Calculated properties

Q: What does PBE give for CoMnO₅Sr₂ [P4/mmm, tetragonal]?
A: The net magnetic moment μ is 0.63 μB/atom.

Task: estimate the PBEsol result for GeLa₂O₆Pb [P4/mmm, tetragonal] (remark: without LO-TO splitting).
Answer: highest optical phonon frequency at Γ 680 cm⁻¹

Task: estimate the GFN1-xTB (tight binding) result for Al₃InP₄ [P4̄3m, cubic] (under biaxial strain of -0.5% in the (001) plane).
Answer: lowest q = 0 optical phonon frequency ν_opt (minus sign if imaginary) 78.04 cm⁻¹

Task: estimate the PBE+U result for CdS₂Zn [P3m1, trigonal] (under biaxial strain of -1% in the (112̄0) plane).
Answer: calculated minimum direct band gap 1.506 eV

Task: estimate the PBE+U result for Na3Fe3MnO8 [R-3m].
Answer: lattice parameter a 6.026 angstrom and cell length c 16.50 angstrom

Q: What does HSE06@PBE give for AlLa₂LuO₆ [C2/m, monoclinic] (under uniaxial strain of +0.8% in the [001] direction)?
A: The calculated minimum direct band gap is 6.122 eV.

As measured, BiFeO3 (perovskite) has a saturation moment per atom of 0.01 μB (in a saturating field, 5 K, weak ferromagnetism of canted antiferromagnet, epitaxial film, SQUID magnetometry).
Task: estimate the PBEsol result for BiFeO₃ [R3c, rhombohedral].
Answer: net magnetic moment μ 0.54 μB/atom

Q: What does r²SCAN give for As₂BaNi₂ [C2/m, monoclinic]?
A: The density of states within about 0.2 eV of the Fermi energy is 0.653 states/eV per atom.

Q: What does optB88-vdW give for ReS₄W [P6̄m2, hexagonal]?
A: The density of states within about 0.2 eV of the Fermi energy is 0.584 states/eV per atom.

Q: What does PBE give for MnFeCo2Ni4 [C2/m] (-1.2% uniaxial strain along [001])?
A: The net magnetic moment μ is 1.31 μB/atom.

Measurements on Fe2NiSi (F-43m) find a saturation moment per atom of 1.025 μB (inverse Heusler, Hg2CuTi type, SQUID magnetometry).
Q: What does LDA give for inverse Heusler Fe₂NiSi?
A: The net magnetic moment μ is 1.03 μB/atom.

Task: estimate the LDA result for HfO₈SiTiZr [P2, monoclinic] (under biaxial strain of +2% in the (100) plane).
Answer: volume per atom 11.8 A^3/atom

Task: estimate the LDA result for Ga₂LaO₆Y [R32, rhombohedral] (at 5 gigapascals).
Answer: hole eff. mass (directional harmonic avg.) 1.597 m₀

In the lab, Ag2Te (monoclinic, P21/c) shows a formation enthalpy of -36 kJ/mol (298 K).
Task: estimate the MACE-MPA-0 (machine-learned potential) result for Ag₂Te [Cmce, orthorhombic].
Answer: heat of formation -0.05 eV/atom

Q: What does LDA give for InO₄P [Pnma, orthorhombic] (under uniaxial strain of +1.2% in the [010] direction)?
A: The strain energy E_s is 0.734 meV atom⁻¹ and the uniaxial stress σ (positive in tension) is 1.683 GPa.

Q: What does LDA give for C₃GeSn₄ [P3m1, trigonal] (under uniaxial strain of -1% in the [11̄00] direction)?
A: The density of states within about 0.2 eV of the Fermi energy is 0.238 states/eV per atom.